Calculated properties

hexagonal gallium(III) phosphide, (10-10)-oriented surface, 13.3 Å thin film | MS2 | calculated band gap 1.60 eV; vs experiment: GaP (P63mc): band gap = 2.19 eV (nanostructure, film, 10 K, photoluminescence excitation)
CoReP (No. 62), (010)-oriented surface, 7.6 Å thin film | DFT-PBE | work function Φ 5.04 eV
magnesium metasilicate (No. 12), (100)-oriented surface, 20.7 Å thin film | PBE+D3(BJ) (remark: doubtful: it includes the strain energy of another functional's geometry) | E_surf 1.27 J m⁻²
HgCaP (No. 189) | revPBE+D3(BJ) | DOS within ~0.4 eV of E_F 0.388 states/eV per atom